Calculated properties

- ScGaAl2N4 (Cm), -4.5% uniaxial strain along [010]: PBEsol average volume per atom 11.3 A^3/atom
- NiCu2Al (P2/m), +3.6% biaxial strain in the (010) plane: LDA average volume per atom 11.7 A^3/atom
- InAlPSb (R3m): PBE DOS near EF (about ±0.2 eV) 0.069 states/eV per atom
- HfZr3O8 (P-4m2), +3% biaxial strain in the (001) plane, other dimensions held: PBE average nearest-neighbor distance 2.102 Å, d_min(Hf–first shell) 2.095 Å, longest Hf–neighbour distance in the first coordination sphere 2.095 Å
- CoCu2Al2 (Imm2): PBEsol DOS near EF (about ±0.2 eV) 0.441 states/eV per atom
- Na2CrV3O8 (P1): r2SCAN largest atomic spin magnetic moment 3.500 μ_B
- PtCuAl2 (P3m1): SCAN DOS near EF (about ±0.2 eV) 0.361 states/eV per atom, average vF 7.276 10⁵ m/s
- Ta3Mo5 (Pmmm): MS2 average volume per atom 16.2 A^3/atom
- 2H ε-gallium(II) selenide: HSE06@PBE calculated minimum direct band gap 1.496 eV; vs experimental value: smallest direct gap = 2.02 eV (2H epsilon layered hexagonal, 300 K, optical absorption)
- MoN (P63/mmc), -0.8% biaxial strain in the (10-10) plane: r2SCAN DOS near EF (about ±0.2 eV) 0.362 states/eV per atom
- 2H-CuAlO2 (P63/mmc): optB88-vdW average volume per atom 10.2 A^3/atom; vs experimental value: volume = 9.99 Å³/atom (diffraction)
- lead(II) telluride, freestanding sheet: PBEsol (remark: without LO-TO splitting) top zone-centre optical mode 133 cm-1